DFT results

Crystal	Symmetry	Case	Functional	Remark	Result	experiment
Hf3NbSi8	C222, No. 21	-	DFT-PBE	-	density of states within about 0.4 eV of the Fermi level 0.255 states/eV per atom	-
GaAsP2	-	sheet, +1.5% uniaxial strain along a shortest lattice vector	DFT-PBE	-	transverse strain in the plane -0.337 %	-
NaCl-type MgSe	-	-	rSCAN	-	energy of formation -1.46 eV per atom	formation enthalpy -272.3 kJ/mol (rocksalt, 298 K)
MoSnSe4	-	two-dimensional (2D) nanosheet	DFT-PBEsol	-	mean distance to the nearest neighbour 2.553 Å; height between the outermost atoms 3.137 Å; lattice constant a 3.436 Å; lattice constant b 6.846 Å; mean distance from the Mo site to its 6 nearest neighbours 2.531 Å	-
RuFe2Ni	P4/mmm	at 15 GPa	DFT-PBE	-	lattice constant a 2.962 Å; lattice constant c 5.174 Å; density 9.930 g/cm³; mean distance to the nearest neighbour 2.429 Å; shortest distance from Ni to its first shell of neighbours 2.412 Å; longest distance from Ni to its first shell of neighbours 2.962 Å	-
Ba4Mg2P3Cl3	C2/m, No. 12	-	DFT-PBEsol	-	mean distance from the Mg site to its 2 nearest neighbours 2.392 Å	-
GaAs	-	+2% uniaxial strain along [110]	DFT-PBE	without LO-TO splitting	top optical phonon 255 cm⁻¹	unstrained GaAs (F-43m): highest zone-centre phonon 268.2 cm⁻¹ (far-infrared ellipsometry)
V3WO8	Cmmm	-	DFT-r2SCAN	-	net moment 0.42 μB per atom	-
beta-CdIn2Se4	I-4, No. 82	-	DFT-PBE	-	mean electron mass 0.12 electron masses	CdIn2Se4 (phase not stated): electron mass 0.15 m_e
ordered Sn0.5Ge0.5Se	Pmc2_1, No. 26	+1.5% biaxial strain in the (001) plane, other dimensions held	rev-vdW-DF2	-	mean distance to the nearest neighbour 2.644 Å; shortest distance from Se to its first shell of neighbours 2.557 Å; longest distance from Se to its first shell of neighbours 2.834 Å	-
M'-type LuTaO4	-	at 5 GPa	DFT-PBE	-	lattice constant a 5.069 Å; lattice constant b 5.389 Å; lattice constant c 5.250 Å; density 9.781 g/cm³; mean distance to the nearest neighbour 1.976 Å	LuTaO4 (M'-type fergusonite, P2/a, P2/c): a = 5.237, b = 5.424, c = 5.058 Å (ceramic, P2/a setting, powder XRD, on the paper's own axes); LuTaO4 (phase not stated) at ambient pressure: density 9.75 g/cm³
CdV2P4O14	P-1, No. 2	-	PBEsol+U	-	net moment 0.19 μB per atom	-
ordered Sc0.75In0.25N	R-3m, No. 166	-3% biaxial strain in the (0001) plane, other dimensions held	LAK	-	calculated band gap 1.09 eV	-
ordered Hf0.5Ti0.5S2	P-3m1, No. 164	+1% biaxial strain in the (0001) plane	DFT (LDA)	-	calculated band gap 0.00 eV	-
ordered Hf0.5Zr0.5Se2	P-3m1, No. 164	-	PBE+D3(BJ)	-	lowest optical phonon at the zone centre (negative if imaginary) 26.56 cm⁻¹	-
hexagonal FeTe	-	+1% uniaxial strain along [0001]	DFT-r2SCAN	-	net moment 1.05 μB per atom	-
ordered PbS0.5Se0.5	R-3m, No. 166	at 1.5 GPa	DFT-PBEsol	without LO-TO splitting	top optical phonon 195 cm⁻¹	-
NaCl	-	-	GW (G0W0 from PBE)	-	calculated band gap 7.96 eV	band gap 8.5 eV (NaCl structure, approximate value)
WReSSe3	-	two-dimensional (2D) nanosheet, +3% biaxial strain in its plane	WC	doubtful	work function 4.36 eV	-
Al3B5C	Amm2	+3% biaxial strain in the (001) plane, other dimensions held	DFT (LDA)	-	density of states within about 0.2 eV of the Fermi level 0.184 states/eV per atom	-
Ge2As2Te5	P-3m1, No. 164	-	rev-vdW-DF2	-	lattice constant a 4.153 Å; lattice constant c 16.64 Å; density 6.234 g/cm³; mean distance to the nearest neighbour 2.916 Å; shortest distance from Te to its first shell of neighbours 2.860 Å; longest distance from Te to its first shell of neighbours 3.032 Å	a = 4.084, c = 17.01 Å (trigonal), density 6.3 g/cm³ (trigonal, X-ray density)
PbSnO2S	P4/mmm, No. 123	-	DFT-PBEsol	-	elastic constant C44 32.47 GPa; Poisson's ratio (Hill average) 0.262; longitudinal speed of sound in a polycrystal 4.876 km/s; transverse speed of sound in a polycrystal 2.768 km/s; elastic Debye temperature 354.1 K	-
Ga2AlP3	C222	-3% biaxial strain in the (010) plane	PBE0@PBE	-	calculated band gap 2.63 eV	-
NbMoN2	P-6m2	at 5 GPa	rev-vdW-DF2	-	density of states within about 0.2 eV of the Fermi level 0.390 states/eV per atom	-
Li2AuAlN2	Pmn21	-	PET-MAD-S 1.6 (machine-learned potential)	without LO-TO splitting	top optical phonon 782 cm⁻¹	-
Ni4TiGeO8	F-43m	-	DFT-HSE06	not the ground state	net moment 0.57 μB per atom	-
Mn6AuInC2	P4/mmm, No. 123	-	AM05	-	density of states at the Fermi level 0.720 states/eV per atom; spin polarisation near the Fermi level -63.66 %; largest spin moment on one atom 2.735 μB	-
ReGa2	P6_3/mmc, No. 194	-	DFT-PBEsol	-	density of states within about 0.2 eV of the Fermi level 0.370 states/eV per atom	-
CaIrSi3	I4mm, No. 107	-	DFT-PBEsol	-	density 6.134 g/cm³; mean distance to the nearest neighbour 2.497 Å; lattice constant a 4.171 Å; lattice constant c 9.849 Å; mean distance from the Ca site to its 17 nearest neighbours 3.222 Å	a = 4.183, c = 9.873 Å (tetragonal, noncentrosymmetric CeRhSi3 type, 100 K, synchrotron powder XRD)
ordered MgSe0.25Te0.75	P-4m2, No. 115	-	PBE+D3	-	mean electron mass 0.17 electron masses	-
MnS	P63/mmc	-	MACE-MPA-0 (machine-learned potential)	-	volume 16.9 Å³ per atom	MnS (F-43m): volume 21.95 Å³/atom (diffraction)
Ba2FeGe2O7	P-421m	-	PBE+U	-	energy of formation -2.55 eV per atom	-